First-principles data

Within PBEsol, orthorhombic RbHg2ScTe4 (I222, No. 23) (shear strain of +1.5% between the [010] and [100] directions) is found to have a calculated Eg of 1.17 eV.
Within HSE03, tetragonal ordered Zr0.5Ti0.5Pd (P4/mmm, No. 123) is found to have a calculated Eg of 0.00 eV.
Within WC, rhombohedral Li3MoO3Cl3 (R3, No. 146) is found to have a calculated Eg of 2.65 eV.
Within HSE06, tetragonal PbSiP2 (I-42d, No. 122) is found to have a calculated Eg of 0.28 eV.
monoclinic wolframite-type CuWO4 was studied in PBEsol+SOC (remark: not the ground state), where its calculated Eg equals 0.00 eV. Measurements on CuWO4 (P-1) find a band gap of 2.3 eV.
Within SCAN, chalcopyrite MgSiAs2 (I-42d, No. 122) ((100) in-plane biaxial strain of -1.5%) is found to have a calculated Eg of 1.39 eV. In experiments on unstrained MgSiAs2 (I-42d), the optical gap is 1.83 eV (at an unstated temperature).
Within PBEsol, rhombohedral La4CuAg2In (R-3m, No. 166) is found to have a calculated Eg of 0.00 eV.
Within r2SCAN+D3(BJ), V4TiC5 (R-3m) is found to have a calculated Eg of 0.00 eV.